First-principles data

PBE+U gives orthorhombic Fe4Eu2P3As (Amm2, No. 38) a mean atomic volume of 16 Å³ per atom.

PBE predicts that Ge3SSeTe (P3m1) (-0.75% biaxial strain in the (11-20) plane) (remark: doubtful) has a distance from Se to its farthest first-shell neighbor of 3.101 Å.

PBE gives PbHfO3 (Pbam) (-1% uniaxial strain along [010]) an a of 5.919 Å, a lattice constant b of 11.66 Å, a c lattice constant of 8.261 Å, a D_calc of 10.11 g/cm³, an average nearest-neighbour interatomic distance of 2.163 Å and a shortest bond length from Hf to its first coordination sphere of 2.043 Å. Measurements on PbHfO3 (Pbam) find a = 5.858, b = 11.722, c = 8.225 Å (diffraction, on the paper's own axes).

SevenNet-0 (machine-learned potential) predicts that tetragonal IrSrBaO4 (I4mm, No. 107) (-2% biaxial strain in the (001) plane) has a mean atomic volume of 15 Å³ per atom.

PBE predicts that tetragonal GaCuRbN2 (P-4m2, No. 115) has a net magnetic moment μ of 0.2 μB/atom.

PBEsol gives monoclinic WRb2O4 (C2/m, No. 12) (+0.75% biaxial strain in the (001) plane) a strain energy of 0.238 meV atom⁻¹ and a half-trace of the in-plane stress tensor (compression negative) of 0.419 GPa.

r2SCAN predicts that MgSnN2 (R3m) (remark: doubtful) has a heat of formation of -0.4 eV/atom.

r2SCAN predicts that monoclinic Ta2LuScO8 (P2, No. 3) has a mean atomic volume of 12 Å³ per atom.

PBEsol predicts that tetragonal HfSiO4 (I4_1md, No. 109) has a heat of formation of -3.1 eV/atom. As measured, HfSiO4 (hafnon (zircon structure), I41/amd) has a formation enthalpy of -2050.6 kJ/mol (298 K, drop solution calorimetry).

PET-OMat-S (machine-learned potential) predicts that tetragonal NbZr2HfO8 (P-4m2, No. 115) has a mean atomic volume of 11 Å³ per atom.

PET-OMat-S (machine-learned potential) gives Li4BiH4 (I4/m) (remark: doubtful: it relaxed to a cell whose proportions differ from the given one's by over 8%) a heat of formation of -0.2 eV/atom.

PBEsol gives cubic CdCr6Ge (Pm-3, No. 200) (+1.6% biaxial strain in the (001) plane, other dimensions held) an average nearest-neighbour interatomic distance of 2.223 Å, a shortest bond length from Cr to its first coordination sphere of 2.078 Å and a distance from Cr to its farthest first-shell neighbor of 2.121 Å.